1. LaScC2 in C2/m: r2SCAN magnetic moment 0.00 μB/atom
2. Ca2Ni2O5 in Pbam: r2SCAN magnetic moment 0.00 μB/atom
3. ThFe2B2 in P6_222: r2SCAN magnetic moment 0.00 μB/atom
4. ScVMoO7 in Pnma: r2SCAN+rVV10 magnetic moment 0.00 μB/atom
5. L10 CoPt in P4/mmm: r2SCAN magnetic moment 1.23 μB/atom [lab value: net moment 1.2 μB/atom]
6. KTiTe2 in P-3m1: r2SCAN (remark: the magnetic order is undecided) magnetic moment 0.25 μB/atom
7. Ge3MoN4 in C2: r2SCAN magnetic moment 0.00 μB/atom
8. NaGaTe2 in I4/mcm: r2SCAN magnetic moment 0.00 μB/atom
9. Ba2Ag2WTe5 in R-3m: r2SCAN (remark: the magnetic order is undecided) magnetic moment 0.00 μB/atom
10. BiPtRhIrO6 in C2: r2SCAN magnetic moment 0.00 μB/atom
11. Sc3Co4Pd2In2Sn in Immm: r2SCAN magnetic moment 0.00 μB/atom
12. copper(II) fluoride in I4_1/amd: r2SCAN magnetic moment 0.00 μB/atom
13. BeB2C2 in Pmmn: r2SCAN magnetic moment 0.00 μB/atom
14. La3ZrN4 in C2/c: r2SCAN magnetic moment 0.00 μB/atom
15. CrAu5 in P-3m1: r2SCAN magnetic moment 0.76 μB/atom
16. La2Yb2Te5 in Cmcm: r2SCAN+rVV10 magnetic moment 0.00 μB/atom